DFT results

Calculations on nickel sulfate (Cmcm) with HSE06+D3 (remark: D3 may have made this false) yield an a of 5.143 angstrom, a lattice constant b of 7.808 angstrom and a lattice parameter c of 6.286 angstrom. In the lab, it shows a = 5.155, b = 7.842, c = 6.338 Å (diffraction, on the paper's own axes).
Calculations on Na2Ti2As2O (I4/mmm) with DFT-PBE yield a m_spin(Ti) of 0.34 μB.
With DFT-r2SCAN, we obtain for barium disilicate (Pnma) an a of 13.560 angstrom, a lattice constant b of 7.699 angstrom and a lattice parameter c of 4.632 angstrom. Experimentally, it has a = 13.538, b = 7.696, c = 4.636 Å (powder XRD, on the paper's own axes).
With G₀W₀@PBE, we obtain for Rb(H2SeO3)(HSeO3) (P212121) (geometry optimized with r2SCAN) a calculated band gap of 6.86 eV. When it is measured, the optical gap is 4.84 eV (single crystal, 293 K, optical absorption edge).